Rb4IrAuC4 [No. 164] by GGA-PBE => computed smallest valence-to-conduction band gap at the same k-point 0.544 eV
D022 titanium trialuminide [No. 139] by PET-OMat-S (machine-learned potential) => structural energy difference relative to the C2/m form -236.1 meV/atom
SnMgTe2 [No. 187], at 4 GPa by rev-vdW-DF2 => (V − V0)/V0 -14.23 %
fcc cobalt by LDA => mean atomic volume 10.2 A^3/atom; vs measured: volume = 11.17 Å³/atom (diffraction)
Sn4SSe2Te [Cm] by PET-OMat-S (machine-learned potential) (remark: without LO-TO splitting) => highest phonon wavenumber at q = 0 (without LO–TO splitting) 168 cm^-1
MnFe2Pt3Ni6 [No. 25], +4.5% shear deformation between [001] and [100] by GGA-PBEsol => net magnetization 1.21 μ_B/atom
Ga5AlN6 [No. 156] by PET-OMAD-S+D3(BJ) (machine-learned potential) => mean atomic volume 11.0 A^3/atom
wurtzite ZnO [P63mc], +4.5% shear strain between [11-20] and [0001] by LDA (remark: doubtful) => mean electronic dielectric constant ε∞ 5.302; vs measured: unstrained ZnO (P63mc): electronic permittivity = 3.7
Ca3Mn2O7 [Cmc21] by LDA => computed band gap 0.47 eV; vs measured: band gap = 1.29 eV (polycrystal, 295 K, diffuse reflectance)
In2SeS [No. 187] by GW (G0W0@PBE) => computed smallest valence-to-conduction band gap at the same k-point 1.096 eV
fluorite-type SnO2 [Fm-3m] by GGA-PBEsol => bulk modulus K 209 GPa; vs measured: SnO2 (cassiterite, P42/mnm): bulk modulus = 200 GPa (isothermal)
β-silver bismuth selenide by GGA-PBEsol => formation energy -0.25 eV atom⁻¹; vs measured: AgBiSe2 (P-3m1): formation enthalpy = -94.1 kJ/mol, or -0.244 eV/atom (298 K, EMF)
BaZrPb6 [P4/mmm] by PET-OMat-S (machine-learned potential) => mean atomic volume 30.8 A^3/atom
B7N4P3 [No. 160], +1.5% biaxial (0001) strain at constant perpendicular cell length by GFN1-xTB (tight binding) => computed smallest valence-to-conduction band gap at the same k-point 0.777 eV
trirutile cobalt tantalate, AFM, alternating (001) planes by PBEsol0 => net magnetization 0.00 μ_B/atom
WMo7N8 [P2/m], +0.5% biaxial strain in the (100) plane by SevenNet-0 (machine-learned potential) => strain-induced change in total energy 0.917 meV/atom, average in-plane stress (σxx + σyy)/2 (tensile > 0) 2.872 GPa
Na3ScAs2 [No. 65] by PET-MAD-S 1.6 (machine-learned potential) (remark: doubtful: it relaxed to a cell whose proportions differ from the given one's by over 8%) => lowest q = 0 optical phonon frequency ν_opt (minus sign if imaginary) 29.07 cm^-1
Co5AgCu2 [Pm], +0.8% biaxial strain in the (100) plane by GGA-PBE => computed band gap 0.00 eV
Hf3Si3N8 [No. 174] by PET-OMAD-S (machine-learned potential) => shear modulus (VRH average) 50.57 GPa, E_VRH 136.4 GPa, elastic modulus C11 202.4 GPa, elastic modulus C12 138.8 GPa, elastic modulus C13 83.69 GPa, elastic modulus C33 350.5 GPa
LuLaIr6B4 [No. 191] by SCAN => DOS within ~0.4 eV of EF 0.326 states/eV per atom
GaAlN2 [No. 156], -3% equibiaxial strain in (0001) by GGA-PBEsol => lowest q = 0 optical phonon frequency ν_opt (minus sign if imaginary) 173.3 cm^-1
BaCo2Bi2O [P4/mmm], -2.25% biaxial strain in the (001) plane, other dimensions held by GGA-PBE => DOS within ~0.2 eV of EF 1.056 states/eV per atom, degree of spin polarisation around EF -31.78 %, largest on-site spin moment 1.250 Bohr magnetons, strain-induced change in total energy 12.56 meV/atom, average in-plane stress (σxx + σyy)/2 (tensile > 0) -3.667 GPa
WMoAsP [Pmm2], +4.5% uniaxial strain along [010] by PET-OMat-S (machine-learned potential) => mean atomic volume 15.6 A^3/atom
VMoN2 [P4/mmm] by GGA-PBE => crystal density 7.575 g cm⁻³, average nearest-neighbor distance ⟨dNN⟩ 2.120 Å, a-axis lattice constant 3.007 Å, lattice parameter c 4.240 Å, mean distance d_avg of the 6 nearest atoms from the V site 2.124 Å